Computed values

Crystal	Space group	Case	experiment	Theory	Result
cubic Mg2O4Ti	#227	lattice fixed to that of Mg2SiO4	-	hybrid DFT (HSE06)	calculated bandgap energy 6.6 eV
monoclinic LiNaNbO2	#8	-	-	DFT (PBE)	E_form -1.7 eV/atom
cubic Ga4Mn	#229	+3.6% isotropic strain within the (001) plane	unstrained Ga4Mn (Im-3m): band gap = 0 eV (a metal, no gap)	DFT (PBEsol)	calculated bandgap energy 0.0 eV
hexagonal ordered Ta0.25Nb0.75N	#187	ε_[0001] = -1.5%, uniaxial	-	PET-OMAD-S (machine-learned potential)	V/N 11 Å³ per atom